DFT results

MnO2 (Pnnm) by AM05 => density of states within about 0.2 eV of the Fermi energy 0.285 states/eV per atom, largest local magnetic moment (spin contribution) 2.393 μ_B; vs experiment: MnO2 (P42/mnm): ordered moment = 2.34 μB (for Mn)
Ga4PN2Sb (Pm) by vdW-DF3-opt1 => density of states within about 0.2 eV of the Fermi energy 0.152 states/eV per atom
L10 PtPd by DFT (LDA) => density of states within about 0.2 eV of the Fermi energy 1.796 states/eV per atom, average vF 3.439 10⁵ m/s
NbNi2Si3 (P-4m2) by HISS => density of states within about 0.2 eV of the Fermi energy 0.292 states/eV per atom
Hf3Si (Pm-3m) by AM05 (remark: doubtful) => density of states within about 0.2 eV of the Fermi energy 0.838 states/eV per atom
ordered W0.5Mo0.5O2 (Cmmm), -2.25% uniaxial strain along [001], other dimensions held by DFT-PBEsol => density of states within about 0.2 eV of the Fermi energy 0.256 states/eV per atom, direction-averaged ωp 4.114 eV, ρ × λ (directional average) 16.56 10⁻¹⁶ Ω m², tension-positive uniaxial stress -12.10 GPa
Ta2WSiC4 (P3m1) by SCAN => density of states within about 0.2 eV of the Fermi energy 0.459 states/eV per atom
Bi4Se2S (R-3m), at 4.5 GPa by optB86b-vdW => density of states within about 0.2 eV of the Fermi energy 0.107 states/eV per atom
CaAg3Ga (I4mm), on the lattice of SrAg3Ga by DFT-r2SCAN => density of states within about 0.2 eV of the Fermi energy 0.421 states/eV per atom, direction-averaged ωp 5.020 eV, intraband plasma energy for polarisation parallel to the basal plane 5.473 eV, c-axis unscreened plasma energy 3.961 eV, ρ × λ (directional average) 15.43 10⁻¹⁶ Ω m², basal-plane ρλ 12.94 10⁻¹⁶ Ω m²
Au7Co (Fm-3m) by SCAN+rVV10 (remark: not the ground state) => density of states within about 0.2 eV of the Fermi energy 0.323 states/eV per atom, spin polarization ratio near the Fermi energy -6.08 %, largest local magnetic moment (spin contribution) 2.019 μ_B
ordered Sb2Se0.5Te2.5 (C2/m) by DFT (LDA) => density of states within about 0.2 eV of the Fermi energy 0.332 states/eV per atom
GdPd2In (Fm-3m), +1% biaxial strain in the (001) plane by DFT-HSE06 => density of states within about 0.2 eV of the Fermi energy 0.474 states/eV per atom, spin polarization ratio near the Fermi energy -6.27 %, largest local magnetic moment (spin contribution) 7.119 μ_B, elastic strain energy 1.878 meV per atom, mean biaxial stress (tension positive) 1.384 GPa
PdIn2 (I4/mcm), -0.8% biaxial strain in the (100) plane by r2SCAN+rVV10+SOC => density of states within about 0.2 eV of the Fermi energy 0.358 states/eV per atom
MgScSn2 (P4/mmm) by r2SCAN+D3(BJ)-ATM => density of states within about 0.2 eV of the Fermi energy 0.510 states/eV per atom
Mn2GaC (C2/m) by DFT-HSE06 => density of states within about 0.2 eV of the Fermi energy 0.386 states/eV per atom, spin polarization ratio near the Fermi energy 26.39 %, largest local magnetic moment (spin contribution) 3.311 μ_B; vs experiment: Mn2GaC (P63/mmc): ordered moment = 1.51 μB (film, 150 nm, for Mn, 300 K, neutron diffraction)
Ti2Pd2Ni2InAl (P-4m2), on the lattice of Ti2Pd2Au2InAl by DFT (LDA) => density of states within about 0.2 eV of the Fermi energy 0.888 states/eV per atom
YSn (Cmcm) by mBEEF => density of states within about 0.2 eV of the Fermi energy 0.522 states/eV per atom, average vF 4.826 10⁵ m/s
B4N2PAs (R3m), +1.6% uniaxial strain along [11-20] by DFT-PBEsol => density of states within about 0.2 eV of the Fermi energy 0.038 states/eV per atom, elastic strain energy 2.032 meV per atom, tension-positive uniaxial stress 4.571 GPa
BaYPt2 (P4/mmm) by optB88-vdW => density of states within about 0.2 eV of the Fermi energy 0.476 states/eV per atom, average vF 5.629 10⁵ m/s
TiCoAl5 (P4/mmm) by SCAN => density of states within about 0.2 eV of the Fermi energy 0.360 states/eV per atom
LaYGaAl (F-43m) by DFT-r2SCAN => density of states within about 0.2 eV of the Fermi energy 0.388 states/eV per atom, average vF 5.419 10⁵ m/s, direction-averaged ωp 3.835 eV, ρ × λ (directional average) 22.40 10⁻¹⁶ Ω m²
Ti2Au (I4/mmm) by DFT-PBEsol => density of states within about 0.2 eV of the Fermi energy 0.498 states/eV per atom, average vF 3.840 10⁵ m/s, shear modulus (VRH average) 54.68 GPa, VRH-averaged elastic modulus E 146.2 GPa, elastic tensor component C11 225.0 GPa, elastic tensor component C12 79.66 GPa
YPtPdIn (F-43m) by DFT (LDA) => density of states within about 0.2 eV of the Fermi energy 0.461 states/eV per atom, average vF 7.059 10⁵ m/s
HfCu5Al4 (P4/mmm) by HISS => density of states within about 0.2 eV of the Fermi energy 0.283 states/eV per atom